{"formula": "Hg2SiGeTe2", "sg": "Pm", "xc": "optB86b-vdW", "density of states within about 0.4 eV of the Fermi level [states/eV per atom]": 0.307}
{"formula": "theta-MnN", "sg": "I4/mmm", "case": "+2.4% biaxial strain in the (001) plane", "observed": "unstrained MnN (theta-MnN, tetragonally distorted NaCl type, I4/mmm): ordered moment 3.3 μB (for Mn, 300 K, neutron powder diffraction)", "xc": "SCAN", "density of states within about 0.4 eV of the Fermi level [states/eV per atom]": 0.296, "largest spin moment on one atom [μB]": 3.660}
{"formula": "Pb5SrSi2Cl4", "sg": "#12", "xc": "DFT-LDA", "density of states within about 0.4 eV of the Fermi level [states/eV per atom]": 0.230}
{"formula": "Pd3Nb3Ti3Zr2Hf", "sg": "#35", "xc": "HSE", "density of states within about 0.4 eV of the Fermi level [states/eV per atom]": 0.719, "energy of mixing from HfTiNbPd and ZrTiNbPd in the P4mm structure [meV/atom]": 0.048}
{"formula": "CdSnS2", "sg": "P4/mmm", "xc": "rev-vdW-DF2", "density of states within about 0.4 eV of the Fermi level [states/eV per atom]": 0.168}
{"formula": "AlAuZr", "sg": "#38", "xc": "HSE", "remark": "doubtful: the cells may differ in a second way, such as a distortion that only some of them made, so their differences needn't come from the stated change", "density of states within about 0.4 eV of the Fermi level [states/eV per atom]": 0.461}
{"formula": "ZrTi3Te8", "sg": "R-3m", "case": "-1.5% uniaxial strain along [1-100]", "xc": "r2SCAN+rVV10", "density of states within about 0.4 eV of the Fermi level [states/eV per atom]": 0.389}
{"formula": "Mg6HgO7", "sg": "I4/mmm", "xc": "DFT-LDA", "density of states within about 0.4 eV of the Fermi level [states/eV per atom]": 0.026}
{"formula": "PdZr2As3", "sg": "#115", "xc": "r2SCAN+SOC", "density of states within about 0.4 eV of the Fermi level [states/eV per atom]": 0.403}
{"formula": "PbSn2Pt3", "sg": "#155", "xc": "r2SCAN+SOC", "density of states within about 0.4 eV of the Fermi level [states/eV per atom]": 0.386, "energy of mixing from PtSn and PtPb in the P63/mmc structure [meV/atom]": 3.931}
{"formula": "SbN2Se2", "sg": "#12", "xc": "rVV10", "density of states within about 0.4 eV of the Fermi level [states/eV per atom]": 0.352}
{"formula": "AlB2-type vanadium diboride", "sg": "#191", "xc": "DFT-LDA", "density of states within about 0.4 eV of the Fermi level [states/eV per atom]": 0.384}